We ran r²SCAN on K2MgH3F [#71] (at 1.5 GPa) and found that its mean atomic volume is 14.8 A^3/atom. We ran MACE-MPA-0 (machine-learned potential) on Rb2YScS4 [#10] and found that its mean atomic volume is 26.3 A^3/atom. When AgAuZnGeSe4 [#82] is calculated with PET-OMAD-S+D3(BJ) (machine-learned potential), the mean atomic volume is 23.3 A^3/atom. When InGaBi2S2 [Cm] is calculated with rVV10, the mean atomic volume is 29.3 A^3/atom. When IrNiGe2 [#26] is calculated with r2SCAN+rVV10, the mean atomic volume is 14.3 A^3/atom. We ran r²SCAN on BaSrSi [F-43m] and found that its mean atomic volume is 40.1 A^3/atom. When Mg2BN2Cl [C2/c] is calculated with r²SCAN, the mean atomic volume is 14.9 A^3/atom. Experimentally, Mg2BN2Cl (Pbca) has a volume of 14.26 Å³/atom (diffraction). We ran GFN1-xTB (tight binding) on SnSi6C [P-42m] and found that its mean atomic volume is 19.7 A^3/atom. We ran PBEsol on AlIn3SbAs3 [#6] and found that its mean atomic volume is 28.2 A^3/atom. When KRhF6 [#148] is calculated with r²SCAN (remark: doubtful: two programs disagree under PBEsol), the mean atomic volume is 16.3 A^3/atom. When B2 RhAl [Pm-3m] is calculated with PET-OMAD-S (machine-learned potential), the mean atomic volume is 13.1 A^3/atom. When RhAl7 [#123] is calculated with AM05, the mean atomic volume is 15.2 A^3/atom. We ran LDA on RhP [#194] and found that its mean atomic volume is 14.0 A^3/atom. We ran PET-MAD-S 1.6 (machine-learned potential) on VNbCSn [#164] and found that its mean atomic volume is 14.7 A^3/atom. When SrZnB2O5 [#5] is calculated with optB88-vdW, the mean atomic volume is 11.8 A^3/atom. When Ta2SiP [#99] is calculated with HSE12s, the mean atomic volume is 15.4 A^3/atom. When ordered GaAs0.5Sb0.5 [#156] (+2.4% uniaxial strain along [11-20]) is calculated with MACE-MPA-0 (machine-learned potential), the mean atomic volume is 27.1 A^3/atom. We ran CHGNet 0.3.0 (machine-learned potential) on Ni2Ga2Sn [#164] (-4.5% biaxial strain in the (0001) plane) and found that its mean atomic volume is 15.8 A^3/atom. When CmPt2 [Fd-3m] is calculated with HSE06, the mean atomic volume is 19.1 A^3/atom. When ZrNbP2 [#160] is calculated with r²SCAN, the mean atomic volume is 17.4 A^3/atom. We ran r²SCAN on CuSnSb2 [#65] and found that its mean atomic volume is 24.2 A^3/atom. When YAuLi [Cm] is calculated with HISS, the mean atomic volume is 20.9 A^3/atom. When Y2Ni4Ge2SbAs [#38] is calculated with LDA, the mean atomic volume is 15.9 A^3/atom. When SrPd2GeP [#107] is calculated with LDA, the mean atomic volume is 17.8 A^3/atom. When InAl2P3 [#44] (-1.2% biaxial strain in the (001) plane) is calculated with GFN1-xTB (tight binding), the mean atomic volume is 22.7 A^3/atom. When Be3Cd3S5Se [#156] is calculated with PET-OMAD-S (machine-learned potential), the mean atomic volume is 19.7 A^3/atom. We ran GAM on InGa3AlSb5 [#160] (-2% biaxial strain in the (0001) plane) and found that its mean atomic volume is 31.7 A^3/atom. We ran PET-MAD-S 1.6 (machine-learned potential) on In2Al2AsBi3 [#160] and found that its mean atomic volume is 32.7 A^3/atom. When MnSnF6 [Fm-3m] is calculated with PBEsol (remark: not the ground state), the mean atomic volume is 16.7 A^3/atom. Experimentally, MnSnF6 (R-3) has a volume of 14.93 Å³/atom (diffraction). When orthorhombic Ga2Se3 [#44] is calculated with LDA, the mean atomic volume is 23.6 A^3/atom. In experiments on Ga2Se3 (Cc), the volume is 24.56 Å³/atom (diffraction). When LaScS2 [#166] is calculated with SevenNet-l3i5 (machine-learned potential), the mean atomic volume is 21.2 A^3/atom. We ran LDA on InGa2AlN2As2 [#6] (at 2 GPa) and found that its mean atomic volume is 16.6 A^3/atom.